Simulation summary

ordered WS₀.₅Se₁.₅ (space group P3m1, trigonal)
functional: PBE+D3(BJ)
energy of formation: -0.65 eV per atom

Na₃CrB₂O₆ (space group P2₁/c, monoclinic)
functional: DFT-r2SCAN
largest spin moment on one atom: 2.850 μB

HfNb₃S₈ (space group Cmmm, orthorhombic)
functional: MACE-MPA-0 (machine-learned potential)
lowest optical phonon at the zone centre (negative if imaginary): 60.29 cm⁻¹

La₃Ni₅SiO₁₄ (space group P3, trigonal)
functional: DFT-r2SCAN
largest spin moment on one atom: 1.700 μB

SiGe (space group R3m)
functional: DFT-PBEsol
volume: 21.2 Å³ per atom

Ti4O5 (space group I4/m)
functional: revPBE
density of states within about 0.2 eV of the Fermi level: 0.450 states/eV per atom

Zr₆CoGa₂ (space group P-62m, hexagonal)
functional: r²SCAN+rVV10
calculated band gap: 0.00 eV

tetragonal zirconium dioxide, uniaxially strained by -1% along [100]
functional: HSE06@PBE
calculated smallest direct gap: 6.173 eV
lab value: ZrO2 (tetragonal, P42/nmc): smallest direct gap = 5.87 eV (film, nanostructure, 5 nm layers in Al2O3 nanolaminate, Al2O3 absorption subtracted, optical transmission and reflection)

Ca₂IrO₄ (space group Cmce, orthorhombic)
functional: rSCAN
density of states within about 0.4 eV of the Fermi level: 0.483 states/eV per atom

Ca₃PbS (space group Pm-3m, cubic), pressure: 1 GPa
functional: PET-OMAD-S (machine-learned potential)
longitudinal speed of sound in a polycrystal: 4.348 km/s
transverse speed of sound in a polycrystal: 2.647 km/s
elastic Debye temperature: 284.5 K

GeZnO₂ (space group P3m1, trigonal)
functional: DFT (LDA)
calculated band gap: 0.51 eV

BaCoFeAs₂ (space group I-4m2, tetragonal)
functional: PBE+SOC
density of states within about 0.2 eV of the Fermi level: 0.553 states/eV per atom

ordered ZnS₀.₆Se₀.₄ (space group R3m, rhombohedral)
functional: DFT-PBE
lattice constant a: 3.931 Å
lattice constant c: 48.27 Å
density: 4.481 g/cm³
mean distance to the nearest neighbour: 2.388 Å
shortest distance from Zn to its first shell of neighbours: 2.353 Å
longest distance from Zn to its first shell of neighbours: 2.488 Å

Mg2LiIr3In2 (space group P-4m2)
functional: PW91
density of states at the Fermi level: 0.263 states/eV per atom

akimotoite (magnesium metasilicate) (space group R-3, rhombohedral), uniaxially strained by -2% along [0001]
functional: r²SCAN+rVV10
remark: without LO-TO splitting
top optical phonon: 818 cm⁻¹
lab value: unstrained MgSiO3 (R-3): highest zone-centre phonon = 802 cm⁻¹ (powder, 293 K, Raman spectroscopy)

rutile-type silicon dioxide
functional: BKS (force field)
volume: 7.6 Å³ per atom
lab value: volume = 7.77 Å³/atom (diffraction)

ordered Sn₀.₅Ge₀.₅F₄, two-dimensional structure
functional: HSEsol
ionization potential: 12.48 eV

B1 indium(III) nitride, fixed ZrN cell
functional: DFT-PBE
Poisson's ratio (Hill average): 0.274
longitudinal speed of sound in a polycrystal: 6.597 km/s
transverse speed of sound in a polycrystal: 3.683 km/s
elastic Debye temperature: 532.7 K
lab value: unstrained InN (P63mc): Debye temperature = 660 K (298 K)

Sc₈AlInN₁₀ (space group P-1, triclinic)
functional: DFT-HSE06
calculated smallest direct gap: 2.169 eV

elemental silver
functional: DFT-r2SCAN
remark: doubtful
energy relative to the R-3m structure: 1.92 meV/atom

LiBeAs (space group P6₃/mmc, hexagonal)
functional: DFT-PBEsol
volume: 14.9 Å³ per atom
lab value: LiBeAs (P4/nmm): volume = 14.57 Å³/atom (diffraction)

Hg3SSeTe (space group P3m1), +1.6% biaxial strain in the (0001) plane
functional: revPBE
energy relative to the unstrained cell: 3.430 meV/atom
mean in-plane stress, positive in tension: 1.079 GPa

Sr2TiSnO6 (space group I4/m), +3% uniaxial strain along [001], other dimensions held
functional: DFT-PBE
energy relative to the unstrained cell: 8.980 meV/atom
uniaxial stress, positive in tension: 7.356 GPa

TaMo₂N₃ (space group P-6m2, hexagonal), uniaxially strained by -2% along [0001]
functional: DFT-PBEsol
calculated band gap: 0.00 eV